When D024 Pd₃Hf is calculated with MS2, the mean atomic volume is 15.5 Å^3/atom. Experiment gives it a volume of 15.57 Å³/atom (diffraction).
We ran optB86b-vdW on rock-salt YN (space group Fm-3m) and found that its mean atomic volume is 14.5 Å^3/atom. When YN (Fm-3m) is measured, the volume is 14.50 Å³/atom (diffraction).
We ran PBE0 on alpha-Bi₂O₅Se (space group Aem2) and found that its mean atomic volume is 16.5 Å^3/atom. In the lab, it shows a volume of 15.91 Å³/atom (293 K, diffraction).
When LiCsSO₄ (space group Pnma) is calculated with DFT (r2SCAN), the mean atomic volume is 16.1 Å^3/atom. Experiment gives it a volume of 16.25 Å³/atom (diffraction).
We ran DFT (r2SCAN) on Ni3Sn4 (space group C2/m) and found that its mean atomic volume is 17.7 Å^3/atom. As measured, it has a volume of 17.86 Å³/atom (diffraction).
We ran BLYP on Cs₂Ba₃P₄O₁₄ (space group P2₁2₁2₁) and found that its mean atomic volume is 19.2 Å^3/atom. When Cs2Ba3P4O14 (P212121) is measured, the volume is 17.60 Å³/atom (296 K, diffraction).
When benitoite (TiBaSi₃O₉) is calculated with MS2, the mean atomic volume is 13.4 Å^3/atom. In experiments on it, the volume is 13.31 Å³/atom (diffraction).
We ran DFT-PBE on scheelite-type CaMoO4 (space group I41/a) and found that its mean atomic volume is 13.4 Å^3/atom. In the lab, it shows a volume of 12.99 Å³/atom (298 K, diffraction).
We ran OFR2 on SnGeS₃ (space group P2₁/c) and found that its mean atomic volume is 24.6 Å^3/atom. In experiments on it, the volume is 24.47 Å³/atom (diffraction).
We ran DFT-PBEsol on D023 ZrAl3 (space group I4/mmm) and found that its mean atomic volume is 17.1 Å^3/atom. As measured, ZrAl3 (I4/mmm) has a volume of 17.34 Å³/atom (diffraction).
We ran HSE06+D3 on Sn₂Ir (space group Fm-3m) and found that its mean atomic volume is 20.5 Å^3/atom. In experiments on Sn2Ir (Fm-3m), the volume is 21.22 Å³/atom (diffraction).
When CsCl-type LaAg (space group Pm-3m) is calculated with optB88-vdW, the mean atomic volume is 27.6 Å^3/atom. In the lab, it shows a volume of 26.58 Å³/atom (diffraction).
When AgVO₈I₂ (space group Pccn) is calculated with DFT (r2SCAN), the mean atomic volume is 14.0 Å^3/atom.
When Nb₂C (space group Pnma) is calculated with DFT-PBE, the mean atomic volume is 14.1 Å^3/atom.
We ran DFT-PBEsol on D0a Ni₃Nb and found that its mean atomic volume is 11.9 Å^3/atom. Measurements on Ni3Nb (Pmmn) find a volume of 12.32 Å³/atom (diffraction).
When Na₂MgC₂O₆ (space group R-3) is calculated with r2SCAN+rVV10, the mean atomic volume is 10.2 Å^3/atom. In the lab, Na2MgC2O6 (R-3) shows a volume of 10.52 Å³/atom (diffraction).
When AlB2-type ScB₂ (space group P6/mmm) is calculated with r2SCAN0, the mean atomic volume is 10.0 Å^3/atom. In the lab, it shows a volume of 10.08 Å³/atom (diffraction).
We ran optB86b-vdW on Sr-åkermanite (Sr2MgSi2O7) (space group P-421m) and found that its mean atomic volume is 13.9 Å^3/atom. Experiment gives it a volume of 13.81 Å³/atom (293 K, diffraction).
When Mn5Si3-type Y₅Si₃ is calculated with PBE0, the mean atomic volume is 24.6 Å^3/atom.
When MgB₄ (space group Pnma) is calculated with B3LYP, the mean atomic volume is 8.9 Å^3/atom. Experimentally, it has a volume of 9.04 Å³/atom (diffraction).
We ran DFT (r2SCAN) on RbSb (space group P2₁2₁2₁) and found that its mean atomic volume is 43.5 Å^3/atom. In the lab, it shows a volume of 42.17 Å³/atom (diffraction).
When skutterudite Fe₄CeP₁₂ is calculated with AM05, the mean atomic volume is 13.3 Å^3/atom.
When α-Zn₃P₂ (space group P4₂/nmc) is calculated with PET-OMATPES (a learned potential that was trained on r2SCAN), at its own relaxed structure and not DFT's, the mean atomic volume is 18.3 Å^3/atom. Experimentally, it has a volume of 18.59 Å³/atom (diffraction).
When YAG (Al₅Y₃O₁₂) is calculated with rVV10, the mean atomic volume is 11.2 Å^3/atom. In the lab, Al5Y3O12 (Ia-3d) shows a volume of 10.80 Å³/atom (293 K, diffraction).
We ran PBE+U on V₃LiO₈ (space group P2₁/m) and found that its mean atomic volume is 11.8 Å^3/atom. Experiment gives V3LiO8 (P21/m) a volume of 11.48 Å³/atom (diffraction).
We ran rVV10 on MnGeO₃ (space group Pbca) and found that its mean atomic volume is 12.6 Å^3/atom. In experiments on MnGeO3 (Pbca), the volume is 12.07 Å³/atom (diffraction).
We ran BLYP on alpha-WB and found that its mean atomic volume is 10.8 Å^3/atom. In the lab, it shows a volume of 10.27 Å³/atom (diffraction).
When Cu (space group Fm-3m) is calculated with vdW-DF-cx, the mean atomic volume is 11.5 Å^3/atom. As measured, it has a volume of 11.60 Å³/atom (diffraction).
We ran hybrid DFT (HSE06) on thenardite (Na2SO4) (space group Fddd) and found that its mean atomic volume is 12.8 Å^3/atom. Measurements on it find a volume of 12.67 Å³/atom (diffraction).
We ran B3LYP on Pd2Si (space group P-62m) and found that its mean atomic volume is 14.8 Å^3/atom. Experimentally, Pd2Si (P-62m) has a volume of 13.94 Å³/atom (diffraction).
When monoclinic HfO₂ (space group P2₁/c) is calculated with HSEsol, the mean atomic volume is 11.3 Å^3/atom. Experimentally, it has a volume of 11.53 Å³/atom (diffraction).
We ran hybrid DFT (HSE06) on triclinic RuP₄ and found that its mean atomic volume is 15.4 Å^3/atom. Experimentally, RuP4 (P-1) has a volume of 15.44 Å³/atom (diffraction).